Simulation summary

- Mo3VS8 (space group Cmcm): r2SCAN+SOC (remark: doubtful: it includes the strain energy of another functional's geometry) ΔE relative to the Pmm2 configuration 2.492 meV atom⁻¹
- cubic BaFeO3 (space group Pm-3m, #221), under uniaxial strain of -2.4% in the [111] direction: DFT-r2SCAN lattice parameter a 3.923 Å, calculated density 6.636 g/cm3, average distance from each atom to its closest neighbor 2.119 Å, shortest Fe nearest-neighbour distance 1.962 Å, longest Fe bond length in the first coordination shell 1.962 Å, average transverse strain 0.504 %; vs observed: unstrained BaFeO3 (cubic perovskite, Pm-3m): a = 3.97 Å (powder); unstrained BaFeO3 (perovskite type): density = 6.303 g/cm³ (X-ray cell volume)
- In4SeS2 (space group R-3m, #166), in the unit cell of Bi4SeS2: mBEEF electronic DOS in a window of about ±0.2 eV centered on the Fermi energy 0.273 states/eV per atom
- ordered Mg0.25Zn0.75Po (space group P-43m, #215): DFT-HSE06 calculated density 6.596 g/cm3, average distance from each atom to its closest neighbor 2.774 Å, lattice parameter a 6.431 Å, average Zn-site bond length (4 nearest neighbors) 2.762 Å